Calculated properties

Q: What does LDA give for α-Zr2N2S (uniaxial strain ε = -0.8% along [0001])?
A: The calculated lowest direct band-gap energy E_dir is 1.527 eV.

Task: estimate the AM05 result for LiMgPdSn-type CoFeVSi.
Answer: density of states within about 0.2 eV of the Fermi energy 0.595 states/eV per atom, ⟨v_F⟩ 1.890 10⁵ m/s, spin polarization ratio near the Fermi energy 81.74 % and largest on-site spin moment 1.038 μ_B

Task: estimate the HSE06 result for CoNiSi2 (P4mm) (on the lattice of PtNiSi2).
Answer: density of states within about 0.2 eV of the Fermi energy 0.165 states/eV per atom, spin polarization ratio near the Fermi energy 70.53 % and largest on-site spin moment 1.457 μ_B

Task: estimate the B1WC result for rhombohedral LiScTe2 (R3m, #160).
Answer: calculated bandgap energy 1.54 eV

Q: What does r2SCAN give for Rb2PdAgF6 (Fm-3m)?
A: The ΔE_f is -2.11 eV/atom.

Task: estimate the revTPSS result for rhombohedral NiSc (R-3m, #166).
Answer: density of states within about 0.4 eV of the Fermi energy 0.687 states/eV per atom

Task: estimate the revTPSS result for hexagonal RbBrF2 (P63/mmc, #194).
Answer: calculated lowest direct band-gap energy E_dir 3.159 eV

Task: estimate the HSE06 result for tetragonal Na2Cs2OAt2 (I4/mmm, #139).
Answer: elastic modulus C33 14.60 GPa, elastic modulus C44 1.80 GPa and ν (Hill average) 0.323

Q: What does r2SCAN give for monoclinic RuGe2 (C2/m, #12) (pressure: 10 GPa)?
A: The softest optical mode frequency at q = 0 (negative if unstable) is 135.7 cm-1.

Q: What does r2SCAN give for triclinic Ga2MgTe3Se (P1, #1) (remark: without LO-TO splitting)?
A: The highest optical phonon frequency at Γ is 269 cm-1.

Task: estimate the LDA result for Na2TlAsSe4 (I-42m) (remark: doubtful).
Answer: directionally averaged hole effective mass (harmonic mean) 0.794 m_0

Q: What does rigid-ion Morse (force field) give for orthorhombic MgCa2SrO4 (Cmmm, #65)?
A: The Debye temperature (elastic) is 537.3 K.

Q: What does PBEsol give for cubic ZnRh (Pm-3m, #221) (keeping the RhAl lattice)?
A: The resistivity ρ at 300 K is 5.1 micro-ohm cm.

Task: estimate the r2SCAN result for AuO (P42/mmc).
Answer: density of states within about 0.2 eV of the Fermi energy 0.354 states/eV per atom, ⟨v_F⟩ 4.314 10⁵ m/s, orientationally averaged unscreened plasma frequency 3.470 eV, bare in-plane plasma frequency ω_p,ab 3.421 eV, ħω_p,c 3.565 eV and mean ρ_0 × λ over crystal directions 18.72 10⁻¹⁶ Ω m²

Q: What does PBEsol give for tetragonal In2Pd3 (I4/mmm, #139)?
A: The ΔE_f is -0.51 eV/atom.

Task: estimate the r2SCAN+SOC result for orthorhombic AuPtRhZr (Pmmm, #47).
Answer: volume per atom 16.3 Å^3/atom

Task: estimate the HSE06 result for MgW4AlC2 (P-6m2).
Answer: density of states within about 0.2 eV of the Fermi energy 0.459 states/eV per atom

Task: estimate the r2SCAN result for orthorhombic PbZnCu2S2Se2 (Fmm2, #42).
Answer: density of states within about 0.2 eV of the Fermi energy 0.279 states/eV per atom

Task: estimate the SOGGA11 result for orthorhombic AlIn4PAs4 (Imm2, #44) (uniaxial strain ε = +1% along [100]).
Answer: calculated bandgap energy 0.35 eV

Task: estimate the r2SCAN+D3(BJ)-ATM result for orthorhombic CdMg2CaO4 (Cmmm, #65) (-3% biaxial strain parallel to (001)).
Answer: static dielectric constant κ 25.5

Q: What does r2SCAN give for tetragonal Ta2SiP (P4mm, #99)?
A: The basal-plane resistivity scaling figure of merit (ρ_0λ) is 10.59 10⁻¹⁶ Ω m² and the bulk resistivity × MFP, c direction is 31.96 10⁻¹⁶ Ω m².

Q: What does r2SCAN give for orthorhombic Al4Pt2MoW (Pmmm, #47)?
A: The ΔE_f is -0.40 eV/atom.

Q: What does PET-OMat-S (machine-learned potential) give for rhombohedral ordered BaGa0.5Al0.5 (R3m, #160)?
A: The softest optical mode frequency at q = 0 (negative if unstable) is 48.41 cm-1.

Q: What does r2SCAN give for HT-CoLiO2 (uniaxial strain ε = +2.4% along [1-100])?
A: The softest optical mode frequency at q = 0 (negative if unstable) is 217.2 cm-1, the Tr(κ_L)/3 at room temperature is 27.38 W m⁻¹ K⁻¹, the phonon thermal conductivity κ_ph in the plane normal to c at room temperature is 37.34 W m⁻¹ K⁻¹, the κ_L,c(300 K) is 7.448 W m⁻¹ K⁻¹ and the mean phonon thermal conductivity κ_ph at room temperature, excluding phonon-isotope scattering is 27.95 W m⁻¹ K⁻¹.
Experimentally, unstrained CoLiO2 (R-3m) has a thermal conductivity of 4 W/(m K) (polycrystal, 280 K, steady-state).

Task: estimate the PBEsol result for rhombohedral IrCsTe2 (R-3m, #166) (uniaxial strain ε = +0.75% along [0001]) (remark: doubtful).
Answer: static dielectric constant κ 16.1

Task: estimate the r2SCAN result for monoclinic IrRb4O4 (C2/m, #12).
Answer: mean first-shell distance ⟨R⟩ for the Rb site 2.883 angstrom

Q: What does r2SCAN give for rhombohedral Mg3Ba3Sb2AsH3 (R3, #146)?
A: The volume per atom is 24.8 Å^3/atom.

Q: What does PBEsol give for monoclinic CaH4O2BrCl (Cm, #8) (keeping the SrH4O2BrCl lattice)?
A: The softest optical mode frequency at q = 0 (negative if unstable) is 46.97 cm-1.

Q: What does HSE06+D3 give for trigonal PtHf2S6 (P-3m1, #164) (uniaxial strain ε = -2% along [11-20])?
A: The volume per atom is 21.1 Å^3/atom.

Q: What does WC give for cubic Cu3Mo (Pm-3m, #221) (remark: not the ground state)?
A: The density of states within about 0.2 eV of the Fermi energy is 1.771 states/eV per atom, the ⟨v_F⟩ is 1.680 10⁵ m/s, the spin polarization ratio near the Fermi energy is -44.33 % and the largest on-site spin moment is 0.788 μ_B.

Q: What does HSE06 give for LuAg2GaS4 (I-4)?
A: The ΔE_f is -0.98 eV/atom.

Q: What does BEEF-vdW give for trigonal SnSrSO6 (P312, #149)?
A: The ΔE_f is -1.61 eV/atom.